Formula	Symmetry	Case	expt.	Theory	Remark	Result
SrRh2O6	P-31m	-	-	LDA	doubtful: it includes the strain energy of another functional's geometry	heat of formation -1.63 eV/atom
intermetallic Co₇Pd₄Ni₅	Pmm2	iron-for-nickel substitution (next to 2 Co, 8 Ni and 2 Pd), 20% Fe doping	-	PBEsol	-	density of states within about 0.4 eV of the Fermi energy 1.018 states/eV per atom; spin polarization ratio near the Fermi energy -64.22 %; net μ_spin per cell 18.82 μ_B; largest on-site spin moment 2.670 μ_B
Pt2In3	P-3m1	Pb substituting for In (6-fold site), 1 in 18	-	HSE06	-	substitutional energy 1.23 eV
intermetallic Rh₅Pt₄ (001) surface	I4/mmm	7.7 Å thick film	-	r²SCAN	-	workfunction 5.35 eV
intermetallic NbNi₂Al₅ (100) surface	I4/mmm	3.9 Å thick film	-	r²SCAN+rVV10	-	workfunction 4.51 eV
In3GaSe2S2	Cm	neutral S interstitial, 24-atom cell	-	HSE06+D3(BJ)	-	computed width of the largest electronic gap close to EF 1.942 eV; computed gap between the highest occupied and lowest unoccupied levels 1.942 eV
LaBiO2Se	P21/m	(010) surface, 4.1 Å film	-	PBEsol+D3	-	ionisation energy 4.61 eV
Cd₂Zn₄S₃Se₃	Pmm2	neutral missing selenium atom (site 2 of 3), 24 atoms per supercell	-	DD-RSH-CAM	-	computed width of the largest electronic gap close to EF 2.252 eV; computed gap between the highest occupied and lowest unoccupied levels 2.252 eV
gamma′-GaSe	R-3m	sheet, 1 layer	GaSe (P-6m2): ionisation energy = 5.4 eV (ultraviolet photoemission in ultrahigh vacuum)	r²SCAN+rVV10	-	ionisation energy 6.04 eV
intermetallic AgCuNiSn (010) surface	P2₁/m	6.5 Å thick film	-	r²SCAN	-	workfunction 4.58 eV
corundum-type V2O3	R-3c	(10-11) surface, 4.0 Å film	-	HSE12	-	largest on-site spin moment 1.445 μ_B
intermetallic Ca₉Ag₁₈CdGa₁₇	I4mm	-	-	r²SCAN+SOC	-	density of states within about 0.4 eV of the Fermi energy 0.465 states/eV per atom
intermetallic CoCu₃Sn₆	P2₁/c	-	-	PET-OMat-S (machine-learned potential)	without LO-TO splitting	ω_max(Γ) 240 1/cm
ordered Mg₀.₁₂₅Cd₀.₈₇₅S₀.₅Se₀.₅	P1	zinc-for-cadmium substitution (site 2 of 7), 1 out of 14	-	r²SCAN	-	substitutional energy -0.13 eV
intermetallic CaIrGa₄	Pmma	-	-	r²SCAN	-	a-axis length 7.847 angstrom; lattice parameter b 4.026 angstrom; length of lattice vector c 6.933 angstrom; crystal density 7.752 g cm⁻³; average nearest-neighbour interatomic distance 2.604 angstrom; shortest interatomic distance d_min 2.375 angstrom
MgAl2GeO6	C2/c	Au substituting for Mg, 1 in 4	-	r²SCAN	-	net μ_spin per cell 1 μ_B; largest on-site spin moment 0.473 μ_B
intermetallic MgZrZn₂ (110) surface	P4/mmm	6.5 Å thick film	-	r²SCAN	-	surface energy σ 1.32 J/m²
intermetallic MnFe₂Co₂	P3m1	chromium-for-manganese substitution (next to 6 Co and 6 Mn), 25% Cr doping	-	GAM	doubtful	density of states within about 0.4 eV of the Fermi energy 1.313 states/eV per atom; spin polarization ratio near the Fermi energy -39.09 %; net μ_spin per cell 40.7 μ_B; largest on-site spin moment 2.795 μ_B
intermetallic Sr₂Rh₃PtGa₄	P4̄m2	-	-	r²SCAN	-	density of states within about 0.4 eV of the Fermi energy 0.399 states/eV per atom
Zr₂Ni₂Sb (zirconium nickel antimonide)	-	film, in (100) orientation,, slab thickness of about 10 Å, surface indexed in the ordered cell	-	rMS-RPBEl	-	workfunction 3.36 eV
TiNbVIr	-	(110) film, about 13 Å thick, with Pt for the outermost Ir	-	HSE06	-	density of states within about 0.2 eV of the Fermi energy 0.571 states/eV per atom
RbTlC₂O₆	R3̄	-	-	r²SCAN	-	a-axis length 5.050 angstrom; length of lattice vector c 20.14 angstrom
ordered Ga₀.₂₅Al₀.₇₅P₀.₇₅As₀.₂₅	Cm	-	-	DD-RSH-CAM	-	computed width of the largest electronic gap close to EF 2.291 eV; computed gap between the highest occupied and lowest unoccupied levels 2.291 eV
TaSnSe₄ (tantalum tin selenide)	C2/m	-	-	vdW-DF-C09	-	density of states within about 0.2 eV of the Fermi energy 0.397 states/eV per atom